## wurtzite Al0.67Sc0.33N in which Zn replaces 6.25% of the cations and 2.08% of the N sites are left vacant for charge compensation, fully relaxed Al29Sc16Zn3N47 supercell, one special quasi-random structure
DFT-PBEsol results
remark: not checked against measurements
a: 3.281 angstrom
lattice constant c: 4.988 angstrom

## perovskite-phase SrTiO3 with Ba occupying 3 of the Sr sites in 8 formula units, one fully relaxed SQS supercell, Cm symmetry, a_pc ≤ b_pc ≤ c_pc
r2SCAN+rVV10 results
remark: not checked against measurements
lattice constant a: 3.936 angstrom
b: 3.937 angstrom
lattice parameter c: 3.937 angstrom
volume per formula unit: 61.02 Å³
mean bridging-anion bond angle between neighbouring octahedra: 174.6 deg
max. cell-angle deviation from 90°: 0.1 deg

## Os [P63/mmc]
DFT (r2SCAN) results
lattice constant a: 2.738 angstrom
lattice parameter c: 4.317 angstrom
experiment: a = 2.735, c = 4.319 Å (hcp, 293 K)

## polar o-HfO2 with 6.25% of the cations replaced by Ca and 3.12% of the O sites left vacant as compensation, fully relaxed Hf30Ca2O62 supercell, one special quasi-random structure
hybrid DFT (HSE06) results
remark: not checked against measurements
a: 5.256 angstrom
lattice parameter b: 5.039 angstrom
lattice constant c: 5.102 angstrom

## polar orthorhombic (Pca21) Hf0.5Zr0.5O2 with uncompensated vacancies on 3.12% of the O sites, stress-free, one quasi-random Hf16Zr16O62 cell
DFT-PBEsol results
remark: not checked against measurements
a: 5.238 angstrom
lattice parameter b: 5.036 angstrom
lattice constant c: 5.037 angstrom

## rutile TiO2/ZrO2 (001) superlattice, 2 + 2 cation planes per period, relaxed to zero stress, I-4, axes of the ideal rutile cell chosen so that a ≤ b
DFT (LDA) results
remark: not checked against measurements
lattice constant a: 4.683 angstrom
b: 4.683 angstrom
lattice parameter c: 3.078 angstrom
volume per formula unit: 33.76 Å³

## magnesium- and hafnium-codoped wurtzite GaN, with 12.5% and 12.5% of cation sites occupied, respectively, fully relaxed Ga36Mg6Hf6N48 supercell, one special quasi-random structure
r2SCAN+rVV10 results
remark: not checked against measurements
a: 3.256 angstrom
lattice constant c: 5.195 angstrom

## (Zn, Si) co-doped layered hexagonal AlN with 12.5% Zn and 12.5% Si on the cation sites, layers held flat, fully relaxed Al36Zn6Si6N48 supercell, one special quasi-random structure
DFT (r2SCAN) results
remark: not checked against measurements
a: 3.289 angstrom
lattice constant c: 4.189 angstrom

## rutile TiO2/SnO2 (001) superlattice, 1 and 1 cation planes in turn, stress-free, space group Cmm2, the ideal rutile cell's axes a ≤ b
DFT (LDA) results
remark: not checked against measurements
lattice constant a: 4.653 angstrom
b: 4.653 angstrom
lattice parameter c: 3.051 angstrom
volume per formula unit: 33.03 Å³
max. cell-angle deviation from 90°: 0.3 deg

## layered hexagonal (held flat) AlN with B on 8.33% of the cation sites and Lu on 8.33% of the cation sites, stress-free, one quasi-random Al40B4Lu4N48 cell
DFT (LDA) results
remark: not checked against measurements
a: 3.278 angstrom
lattice constant c: 4.215 angstrom

## ZrO2:(Y,Nb) in the polar Pca2₁ phase, on 6.25% and 6.25% of cation sites respectively, fully relaxed Zr28Y2Nb2O64 supercell, one special quasi-random structure
r2SCAN+rVV10 results
remark: not checked against measurements
a: 5.276 angstrom
lattice parameter b: 5.069 angstrom
lattice constant c: 5.091 angstrom

## calcium- and hafnium-codoped wurtzite AlN, with 16.7% and 16.7% of cation sites occupied, respectively, (0001) growth plane, -3% biaxial strain, disorder represented by a single quasi-random Al32Ca8Hf8N48 supercell
DFT (r2SCAN) results
remark: not checked against measurements
a: 3.203 angstrom
lattice constant c: 5.303 angstrom

## AuTl2 [I4/mcm]
DFT (r2SCAN) results
lattice constant a: 7.357 angstrom
lattice parameter c: 5.673 angstrom
experiment: a = 7.07, c = 5.55 Å (CuAl2 type (C16), metastable, splat cooled)

## hexagonal Co3HfB2 [P6/mmm]
DFT (r2SCAN) results
remark: the lattice has imaginary phonons at 295 K in one or more functionals
lattice constant a: 4.789 angstrom
lattice parameter c: 3.028 angstrom
experiment: a = 4.84, c = 3.036 Å (diffraction)

## wurtzite AlN with Ca on 25% of the cation sites and Ta on 12.5% of the cation sites, stress-free, one quasi-random Al30Ca12Ta6N48 cell
DFT (LDA) results
remark: not checked against measurements
a: 3.297 angstrom
lattice constant c: 5.083 angstrom

## Pca2₁ ZrO2 with 3.12% La on cation sites and 1.56% F on anion sites, fully relaxed Zr31LaO63F supercell, one special quasi-random structure
DFT-PBEsol results
remark: not checked against measurements
a: 5.273 angstrom
lattice parameter b: 5.072 angstrom
lattice constant c: 5.095 angstrom

## polar o-Hf0.5Zr0.5O2 with 3.12% of the cations replaced by Mn and 1.56% of the O sites left vacant as compensation, fully relaxed Zr16Hf15MnO63 supercell, one special quasi-random structure
DFT (LDA) results
remark: not checked against measurements
a: 5.191 angstrom
lattice parameter b: 4.994 angstrom
lattice constant c: 5.026 angstrom

## rocksalt-structured Al0.75Sc0.25N with substitutional Hf (6.25% of cation sites) and charge-compensating cation vacancies (2.08% of cation sites), fully relaxed Al32Sc12Hf3N48 supercell, one special quasi-random structure
DFT (LDA) results
remark: not checked against measurements
a: 4.177 angstrom

## polar o-HfO2 with 6.25% of the cations replaced by Er and 1.56% of the O sites left vacant as compensation, fully relaxed Hf30Er2O63 supercell, one special quasi-random structure
DFT-PBEsol results
remark: not checked against measurements
a: 5.240 angstrom
lattice parameter b: 5.032 angstrom
lattice constant c: 5.069 angstrom

## polar o-HfO2 with 12.5% of the cations replaced by Gd and 3.12% of the O sites left vacant as compensation, (001) growth plane, +2% biaxial strain, disorder represented by a single quasi-random Hf28Gd4O62 supercell
r2SCAN+rVV10 results
remark: not checked against measurements
a: 5.361 angstrom
lattice parameter b: 5.166 angstrom
lattice constant c: 5.060 angstrom

## wurtzite Al0.67Sc0.33N with Zn on 2.08% of the cation sites and O on 2.08% of the anion sites, stress-free, one quasi-random Al31Sc16ZnN47O cell
hybrid DFT (HSE06) results
remark: not checked against measurements
a: 3.269 angstrom
lattice constant c: 4.979 angstrom

## Er-doped wurtzite GaN with Er on 33.3% of cation sites, fully relaxed Ga32Er16N48 supercell, one special quasi-random structure
r2SCAN+rVV10 results
remark: not checked against measurements
a: 3.383 angstrom
lattice constant c: 5.287 angstrom

## B-doped wurtzite AlN with B on 4.17% of cation sites, (0001) growth plane, +1% biaxial strain, disorder represented by a single quasi-random Al46B2N48 supercell
DFT (r2SCAN) results
remark: not checked against measurements
a: 3.117 angstrom
lattice constant c: 4.918 angstrom

## rutile-type TiO2 with 1 Ge substituted for Ti per 8 formula units, (001) thin film, +2% in-plane biaxial strain, C2/m structure, parent rutile axes a ≤ b
DFT (LDA) results
remark: not checked against measurements
lattice constant a: 4.623 angstrom
b: 4.623 angstrom
lattice parameter c: 2.882 angstrom
volume per formula unit: 30.80 Å³
max. cell-angle deviation from 90°: 0.1 deg

## polar orthorhombic (Pca21) ZrO2 with Er on 6.25% of the cation sites and compensating vacancies on 1.56% of the O sites, stress-free, one quasi-random Zr30Er2O63 cell
DFT (LDA) results
remark: not checked against measurements
a: 5.219 angstrom
lattice parameter b: 5.030 angstrom
lattice constant c: 5.058 angstrom

## Al/Mo co-substituted anatase TiO2 with 2 Al and 1 Mo on the Ti sublattice per 8 f.u., minimum-energy configuration among those tried, stress σ = 0, SG Cm, ideal anatase axes a ≤ b
DFT-PBEsol results
remark: not checked against measurements
lattice constant a: 3.739 angstrom
b: 3.750 angstrom
lattice parameter c: 9.487 angstrom
volume per formula unit: 33.25 Å³
max. cell-angle deviation from 90°: 0.2 deg

## hexagonal Nb5Si3B [P63/mcm]
DFT (r2SCAN) results
lattice constant a: 7.638 angstrom
lattice parameter c: 5.263 angstrom

## zinc blende GaN with Sc on 29.2% of the cation sites, stress-free, one quasi-random Ga34Sc14N48 cell
DFT-PBEsol results
a: 4.600 angstrom

## Sc/P co-substituted anatase TiO2 with 1 Sc and 1 P on the Ti sublattice per 8 f.u., minimum-energy configuration among those tried, stress σ = 0, SG Cm, ideal anatase axes a ≤ b
r2SCAN+rVV10 results
remark: not checked against measurements
lattice constant a: 3.618 angstrom
b: 3.761 angstrom
lattice parameter c: 9.940 angstrom
volume per formula unit: 33.81 Å³
max. cell-angle deviation from 90°: 0.2 deg

## ZrO2 in the polar orthorhombic Pca2_1 phase, (011) film, equibiaxial strain +2% (tensile positive)
DFT (r2SCAN) results
remark: not checked against measurements
a: 5.392 angstrom
lattice parameter b: 5.079 angstrom
lattice constant c: 5.117 angstrom

## polar o-Hf0.5Zr0.5O2 with 3.12% of the cations replaced by Mg and 1.56% of the O sites left vacant as compensation, (111) growth plane, -2% biaxial strain, disorder represented by a single quasi-random Zr16Hf15MgO63 supercell
DFT-PBEsol results
remark: not checked against measurements
a: 5.189 angstrom
lattice parameter b: 5.008 angstrom
lattice constant c: 5.036 angstrom

## polar orthorhombic (Pca21) ZrO2 with Gd on 12.5% of the cation sites and compensating vacancies on 3.12% of the O sites, (001) film at 0% biaxial strain, one quasi-random Zr28Gd4O62 cell
DFT-PBEsol results
remark: not checked against measurements; a more distorted form of the stress-free polar phase is lower
a: 5.279 angstrom
lattice parameter b: 5.099 angstrom
lattice constant c: 5.153 angstrom